DFT results

DFT (PBE) predicts that a Sc-on-Hf substitution in rhombohedral ordered Hf0.5Zr0.5 (space group #166) (12.5% Sc) has a lattice constant a of 3.187 Å, a unit-cell parameter c of 15.62 Å, an average distance from the impurity site to the 12 nearest atoms of 3.196 Å and a volumetric strain based on volume per atom of 0.105 %.
DFT (LDA) predicts that a Sb-on-Sn substitution (site 6 of 6) in monoclinic ordered Sn0.375Ge0.625 (space group #6) (8.33% Sb) has a DOS within ~0.4 eV of E_F of 0.169 states/eV per atom.
r²SCAN+SOC gives a P-on-B substitution in cubic BLaRh3 (space group #221) (1 in 8) (remark: doubtful: it includes the strain energy of another functional's geometry) a substitution energy E_sub of -0.76 eV.
DFT (r2SCAN) predicts that the (10-10) surface plane of wurtzite aluminum phosphide (space group #186) (10.1 Å film) (remark: doubtful: it includes the strain energy of another functional's geometry) has an E_surf of 0.92 J/m².
DFT (PBEsol) predicts that a neutral vacant N site in a sheet of aluminum nitride (AlN) (32-atom cell) has an electron affinity (EA) of 2.72 eV.
DFT (PBE) gives monoclinic O7SSi2Sn2 (space group #8) a directionally averaged hole effective mass (harmonic mean) of 1.050 m0.
Experiment gives Na3Bi (6-layer polytype, P63/mmc) a band gap of 0.07 eV (film, 4 layers, 4.5 K, scanning tunnelling spectroscopy). hybrid DFT (HSE06) gives the (0001) surface of hexagonal Na3Bi (space group P63/mmc) (9.6 Å film) a calculated band gap E_g of 0.53 eV.
DFT (PBEsol) predicts that orthorhombic Ge2PdPt (space group #31) has a lattice constant a of 3.648 Å, a lattice constant b of 5.713 Å, a unit-cell parameter c of 6.130 Å, a calculated density of 11.61 g cm⁻³, an average nearest-neighbour interatomic distance of 2.483 Å and a shortest nearest-neighbor distance of 2.478 Å.
When the (001) surface of KCl (Fm-3m) is measured, the surface energy is 0.11 J/m² (single crystal, (001) face, 298 K, in air, cleavage). SevenNet-l3i5 (machine-learned potential) gives the (001) surface plane of rocksalt potassium chloride (9.3 Å film) an E_surf of 0.12 J/m².
PET-MAD-S 1.6+D3(BJ) (machine-learned potential) gives monoclinic Ge2Hf3N8Si (space group #6) a bulk modulus B of 156 GPa.
WC predicts that the (10-10) surface plane of hexagonal manganese selenide (MnSe) (space group #194) (13.1 Å film) (remark: not the ground state; doubtful: it includes the strain energy of another functional's geometry) has an E_surf of 0.60 J/m².
hybrid DFT (HSE06) predicts that a 2D slab of Ga3In3SSe2Te3 (remark: doubtful) has a VBM depth below vacuum of 5.17 eV.
optB88-vdW gives Nb2VCN2 (space group I4/mmm) a DOS within ~0.4 eV of E_F of 0.542 states/eV per atom.
DFT (LDA) gives a 2D slab of monoclinic Hf2S6Zr (space group #12) (1 layer) a VBM depth below vacuum of 6.50 eV.
TPSS predicts that rhombohedral boron nitride has a directionally averaged hole effective mass (harmonic mean) of 0.913 m0.
PET-OMat-S (machine-learned potential) gives neutral H at an interstitial site in Z phase (CrNNb) (24-atom cell, from the pure elements) a formation energy E_f of 0.26 eV.
In the lab, CdGeP2 (I-42d) shows a volume of 22.15 Å³/atom (diffraction). vdW-DF-cx gives chalcopyrite cadmium germanium phosphide (space group #122) an atomic volume of 23.0 A^3/atom.
DFT (PBEsol) predicts that a Pb-on-Ga substitution in rhombohedral Co3GaS2Sn (space group #166) (1 in 4) has a substitution energy E_sub of 0.67 eV.
PET-OMAD-S (machine-learned potential) gives In2GaNAs2 (space group Imm2) a lowest optical phonon frequency at Γ (imaginary shown as negative) of 49.42 cm^-1.
DFT (PBEsol) predicts that monoclinic ordered TiNiGe0.25Si0.75 (space group #6) has a lattice constant a of 6.117 Å, a lattice constant b of 3.646 Å, a unit-cell parameter c of 6.986 Å and a β (conventional cell) of 90.26 deg.
DFT (PBE) gives Nowotny–Juza lithium zinc arsenide an atomic volume of 17.7 A^3/atom.
Experiment gives Mg0.5Zn0.5O (alloy, P63mc) a band gap of 4.5 eV (film). rSCAN gives a N-on-O substitution (next to 3 Mg and 1 Zn) in trigonal ordered Mg0.5Zn0.5O (space group #156) (under +0.8% of biaxial strain in the (0001) plane, 16.7% N) a calculated largest energy gap near the Fermi level of 1.039 eV and a calculated gap between the highest occupied and lowest unoccupied levels of 0.000 eV.
PET-MAD-S 1.6 (machine-learned potential) predicts that hexagonal AlB5N6 (space group #189) (remark: doubtful: it includes the strain energy of another functional's geometry) has an energy relative to the composition-weighted average of BN and AlN in their P-6m2 forms of 154.7 meV atom⁻¹.
DFT (PBE) predicts that the (0001) surface plane of trigonal Co9NbTa2 (space group #164) (12.6 Å film) has an E_surf of 2.72 J/m².
DFT (PBE) predicts that trigonal CoNi2Si6 (space group #164) has a DOS within ~0.2 eV of E_F of 0.193 states/eV per atom.
DFT (LDA) gives the (100) surface plane of monoclinic cadmium metasilicate (CdSiO3) (space group #12) (13.5 Å film) a VBM depth below vacuum of 7.41 eV.
PET-OMat-S (machine-learned potential) predicts that rhombohedral ordered Mg0.2Cd0.8Se (space group #160) has a G_Hill of 15.44 GPa, an isotropic Young's modulus in the Voigt–Reuss–Hill (VRH) scheme of 41.53 GPa, a c11 of 69.92 GPa, a c12 of 34.65 GPa, a c13 of 29.91 GPa and a c33 of 73.61 GPa.
PBE+D3(BJ) predicts that the (001) surface plane of S-phase Al2CuMg (10.7 Å film) has a DOS within ~0.2 eV of E_F of 0.463 states/eV per atom.
HSE06@PBE gives the (100) surface plane of orthorhombic Cd3S2Se (space group #44) (8.4 Å film) an electron affinity (EA) of 4.09 eV.
AM05 gives Na3SbS4 (space group I-43m) (remark: doubtful: it includes the strain energy of another functional's geometry) a formation enthalpy of -0.72 eV per atom.
DFT (PBEsol) predicts that an Al-on-Ge substitution in trigonal CGeSi6 (space group #156) (1 in 4) has a DOS within ~0.4 eV of E_F of 0.139 states/eV per atom.
DFT (PBE) gives a (010) film of Be3ZnO4 (about 10 Å thick (on the ordered crystal's own axes)) a work function φ of 4.61 eV.